[r2SCAN] TiIn2CaO6 in R3: calculated band gap = 3.37 eV
[r2SCAN] CuCs2F5 in P4/mmm: calculated band gap = 1.27 eV
[HSE06] C9H4CoN2O4 in P21/c: calculated band gap = 4.06 eV
[r2SCAN] ZnSr2Na2 in I4/mmm: calculated band gap = 0.00 eV
[HSE06] stannite copper cadmium germanium selenide: calculated band gap = 0.85 eV; vs experimental value: band gap 1.29 eV (300 K)
[HSE06] InZnF3 in Cmcm: calculated band gap = 0.61 eV
[HSE06] PaCs2Se3 in Cmcm: calculated band gap = 2.04 eV
[HSE06] PaRb4F10 in C2/m: calculated band gap = 3.91 eV
[r2SCAN] Zr3FeCu2S8 in R-3m: calculated band gap = 0.07 eV
[HSE06] C (carbon) in Fd-3m: calculated band gap = 5.30 eV; vs experimental value: band gap 5.5 eV (diamond, 298 K)
[HSE06] PdP3O9 in P-1: calculated band gap = 2.59 eV
[HSE06] LaCr2CmO6 in Pmc21: calculated band gap = 4.35 eV
[r2SCAN] AlGa2Ca5 in I4/mcm: calculated band gap = 0.00 eV
[r2SCAN] Ti3Mn3Se8 in R-3m: calculated band gap = 0.00 eV
[HSE06] CuNaK4As2 in P63/mmc: calculated band gap = 0.89 eV
[HSE06] Cd3TeS2 in Fdd2: calculated band gap = 1.67 eV